Computed values

Within DFT-LDA, HfCl3 (C2/m) (remark: doubtful: it includes the strain energy of another functional's geometry) is found to have a formation energy of -1.90 eV/atom. In the lab, HfCl3 (phase not stated) shows a formation enthalpy of -778 kJ/mol.
Within DFT (PBEsol), the magnesium aluminum titanium oxide MgAl2TiO6 (R-3) is found to have a volume of 9.9 Å³/atom.
GeSi3O8 (C2/m) was studied in DFT (PBEsol), where its lowest optical phonon at the zone centre (negative if imaginary) equals 199.4 cm⁻¹, its mean electronic relative permittivity equals 3.697 and its long-wavelength refractive index (mean over directions) equals 1.923.
IrCo3GeSi3 (R3) was studied in DFT (PBE), where its formation energy equals -0.48 eV/atom.
Within HSE06+D3(BJ), CsKBr2 (P-3m1) is found to have a calculated band gap of 5.55 eV.
Within HSE06@PBE, cubic Li3Bi is found to have a calculated smallest direct gap of 1.657 eV.
the hafnium titanium iron germanide Hf8Ti2FeGe7 (P-31m) was studied in DFT (PBE), where its net magnetic moment equals 0.10 μB/atom.
Within GFN1-xTB (tight binding), Mo3NbS5Se3 (P3m1) (remark: doubtful: it relaxed to a cell whose proportions differ from the given one's by over 8%) is found to have a lowest optical phonon at the zone centre (negative if imaginary) of 10.76 cm⁻¹.
Within DFT (PBE), Ni2AsSb (P-6m2) is found to have an elastic constant C13 of 90.47 GPa, an elastic constant C33 of 182.3 GPa, an elastic constant C44 of 42.17 GPa, a Poisson's ratio (Hill average) of 0.350, a longitudinal speed of sound in a polycrystal of 4.660 km/s and a transverse speed of sound in a polycrystal of 2.239 km/s.
Within MACE-MPA-0 (machine-learned potential), the tantalum vanadium nitride TaVN2 (Cm) (remark: doubtful: it relaxed to a cell whose proportions differ from the given one's by over 8%) is found to have a shear modulus (Hill average) of 33.51 GPa, a Young's modulus (Hill average) of 92.82 GPa, a Poisson's ratio (Hill average) of 0.385, a longitudinal speed of sound in a polycrystal of 4.364 km/s, a transverse speed of sound in a polycrystal of 1.889 km/s and an elastic Debye temperature of 281.6 K.
cubic perovskite BaMoO3 (Pm-3m) (+2% biaxial strain in the (110) plane, other dimensions held) was studied in DFT (PBEsol) (remark: doubtful: the k-mesh, or the interpolation on it, may be too coarse), where its density of states within about 0.2 eV of the Fermi level equals 0.399 states/eV per atom.
the sodium palladium carbide Na2PdC2 (P-3m1) (ε_biax = +1.2% in the (0001) plane) was studied in WC, where its calculated smallest direct gap equals 0.861 eV. When unstrained Na2PdC2 (P-3m1) is measured, the smallest direct gap is 2.09 eV (powder, diffuse reflectance).